First-principles data

With PET-MAD-S 1.6 (machine-learned potential), we obtain for HfTi3O8 (Immm) (+2.4% biaxial strain in the (001) plane) an energy relative to the unstrained cell of 22.68 meV/atom and a mean in-plane stress, positive in tension of 13.30 GPa.

With DFT (PBEsol), we obtain for zinc-blende CSn a volume of 16 Å³ per atom.

Calculations on GaY2N3 (P3m1) with DFT (PBEsol) yield a lowest optical phonon at the zone centre (negative if imaginary) of 54.99 cm⁻¹.

Calculations on HfMnPb (P-62c) with DFT (PBE) yield a lattice constant a of 7.585 Å and a lattice constant c of 7.075 Å.

Measurements on unstrained Ir2La (Fd-3m) find a volume of 18.92 Å³/atom (diffraction). With PET-OMAD-S (machine-learned potential), we obtain for cubic Laves phase Ir2La (-4.5% biaxial strain in the (001) plane) a volume of 18 Å³ per atom.

Calculations on Ga2InO6Sc (R3) (-2% uniaxial strain along [1-100]) with DFT (PBEsol) yield a theoretical smallest direct gap of 2.966 eV.

With hybrid DFT (HSE06), we obtain for MgS3TeZn3 (P3m1) (+1.5% uniaxial strain along [11-20]) a theoretical band gap of 1.3 eV.

Calculations on HfPbGe2 (P-4m2) with PET-OMAD-S (machine-learned potential) yield a formation energy of 0.4 eV per atom.